{"compound": "Ag5Pd3", "space_group": "P2/m", "method": "PBEsol", "calculated band gap [eV]": 0.0}
{"compound": "CsKGe2P2", "space_group": "P3m1", "method": "HSE06", "calculated band gap [eV]": 1.1}
{"compound": "Mn4CuC2As", "space_group": "P-6m2", "system": "at the lattice parameters of Mn4AuC2As", "method": "PBEsol", "calculated band gap [eV]": 0.0}
{"compound": "Ni4Co4Si3Ge", "space_group": "Pm", "system": "on the lattice of Pt4Co4Si3Ge", "method": "HSE06", "calculated band gap [eV]": 0.0}
{"compound": "Mg2LaBiO6", "space_group": "R3", "system": "R3 order with 62% unlike pairs", "method": "r²SCAN", "calculated band gap [eV]": 0.5}
{"compound": "r-BN", "space_group": "R3m", "system": "+1.5% shear strain between [1-100] and [11-20]", "method": "HSE06", "calculated band gap [eV]": 5.3, "experiment": "unstrained BN (3-layer polytype, R3m): optical gap = 5.95 eV (8 K, micro-photoluminescence)"}
{"compound": "Cs2TlPO4", "space_group": "Imm2", "method": "SCAN", "calculated band gap [eV]": 3.9}
{"compound": "intermetallic Ti3Co2Au3", "space_group": "P-62m", "system": "applied [11-20]–[0001] shear of +3.38%", "method": "PBEsol", "calculated band gap [eV]": 0.0}
{"compound": "Ga4AlBAs6", "space_group": "P3m1", "system": "under biaxial strain of -1% in the (11-20) plane", "method": "PBEsol", "calculated band gap [eV]": 0.0}
{"compound": "W2MoSiC4", "space_group": "P3m1", "method": "r2SCAN+rVV10", "calculated band gap [eV]": 0.0}
{"compound": "Sr2Pt4SnGeSi2", "space_group": "P-4m2", "system": "at 16 GPa", "method": "HSE06", "calculated band gap [eV]": 0.0}
{"compound": "MgHg7S4Se4", "space_group": "P3m1", "method": "HSE06", "calculated band gap [eV]": 0.2}
{"compound": "TiFePb2O6 (titanium iron lead oxide)", "space_group": "Fm-3m", "method": "HSEsol", "calculated band gap [eV]": 0.0}
{"compound": "CoPt2Ni3Si6 (cobalt platinum nickel silicide)", "space_group": "P4mm", "method": "LAK", "calculated band gap [eV]": 0.0}
{"compound": "Mg2Zn3S5", "space_group": "Imm2", "system": "+0.5% uniaxial strain along [010]", "method": "HSE06", "calculated band gap [eV]": 3.7}
{"compound": "Bi3SbSeTe5", "space_group": "R3m", "system": "at a pressure of 1 GPa", "method": "r2SCAN+D3(BJ)", "calculated band gap [eV]": 0.5}
{"compound": "Pd5NiGe4 (palladium nickel germanide)", "space_group": "Pm", "method": "LDA", "calculated band gap [eV]": 0.0}
{"compound": "Rb2Se5 (rubidium selenide)", "space_group": "C2/m", "system": "at the lattice parameters of K2Se5", "method": "MGGAC", "calculated band gap [eV]": 1.7}
{"compound": "Hf2PtGe (hafnium platinum germanide)", "space_group": "P2_1/m", "system": "under biaxial strain of +1.5% in the (001) plane", "method": "HSE06", "calculated band gap [eV]": 0.0}
{"compound": "Ti6Sb2O", "space_group": "C2/m", "method": "PBEsol+DMFT", "calculated band gap [eV]": 0.0}
{"compound": "HfZr2TiO8 (hafnium zirconium titanium oxide)", "space_group": "I4/mmm", "method": "GW (G0W0 from r2SCAN)", "calculated band gap [eV]": 3.1}
{"compound": "Ni2Cu4Al9", "space_group": "P-3m1", "system": "at 15 GPa", "method": "HSE06", "calculated band gap [eV]": 0.0}
{"compound": "AuScO2", "space_group": "R-3m", "method": "GW (G0W0 from PBE)", "calculated band gap [eV]": 3.1}
{"compound": "Pb5S2Se2Te", "space_group": "C2/m", "method": "evGW0@r2SCAN", "calculated band gap [eV]": 0.8}
{"compound": "NaScS2 (sodium scandium sulfide)", "space_group": "P6_3/mmc", "method": "PBEsol", "calculated band gap [eV]": 1.5}
{"compound": "C4H14Br2CoN2O6", "space_group": "P2_1/c", "system": "at the lattice parameters of C4H14Cl2CoN2O6", "method": "HISS", "calculated band gap [eV]": 5.8}
{"compound": "intermetallic PdNiInSn", "space_group": "P4mm", "method": "HSE06", "calculated band gap [eV]": 0.0}
{"compound": "Ba2CoHgO4 (barium cobalt mercury oxide)", "space_group": "P2/m", "method": "HSE06", "remark": "doubtful", "calculated band gap [eV]": 2.9}
{"compound": "ordered ScTe0.5S0.5", "space_group": "P4/mmm", "method": "LDA", "calculated band gap [eV]": 0.0}
{"compound": "K2H4SnS2O10", "space_group": "P-1", "method": "M06-SX", "calculated band gap [eV]": 4.9}
{"compound": "LaTiNO2", "space_group": "Pmma", "method": "PBEsol", "calculated band gap [eV]": 0.7}
{"compound": "CuAgIrBr6", "space_group": "R3", "system": "+2.4% biaxial strain in the (0001) plane", "method": "optB88-vdW", "calculated band gap [eV]": 0.0}